{"compound": "double perovskite ScPb2SbO6", "method": "PBEsol", "remark": "without LO-TO splitting", "highest optical phonon frequency at Γ [cm^-1]": 800}
{"compound": "Zr2SiGeTe8", "space_group": "Pmmm", "method": "PET-OMat-S (machine-learned potential)", "remark": "without LO-TO splitting", "highest optical phonon frequency at Γ [cm^-1]": 258}
{"compound": "CoNiSi4", "space_group": "P4/mmm, no. 123", "system": "(001)-plane biaxial strain: -1%", "method": "PBEsol", "remark": "without LO-TO splitting", "highest optical phonon frequency at Γ [cm^-1]": 422}
{"compound": "rhombohedral Sb2Se3", "space_group": "R-3m, no. 166", "method": "PBE+D3", "remark": "without LO-TO splitting", "highest optical phonon frequency at Γ [cm^-1]": 204, "experimental value": "Sb2Se3 (orthorhombic Pbnm, Pnma): highest zone-centre phonon = 213.3 cm⁻¹ (single crystal, Raman spectroscopy)"}
{"compound": "GeSiO4", "space_group": "Cmmm, no. 65", "system": "uniaxial strain ∥ [010]: +3%, transverse dimensions constant", "method": "PBE", "remark": "without LO-TO splitting", "highest optical phonon frequency at Γ [cm^-1]": 815}
{"compound": "AlB2N3", "space_group": "Fmm2", "system": "at 2 GPa", "method": "rVV10", "remark": "without LO-TO splitting", "highest optical phonon frequency at Γ [cm^-1]": 1185}
{"compound": "ZrSiC2", "space_group": "P63mc", "method": "PBE", "remark": "without LO-TO splitting", "highest optical phonon frequency at Γ [cm^-1]": 784}
{"compound": "Fe2Co3Pd3", "space_group": "P-4m2, no. 115", "method": "PET-OMat-S (machine-learned potential)", "remark": "without LO-TO splitting", "highest optical phonon frequency at Γ [cm^-1]": 241}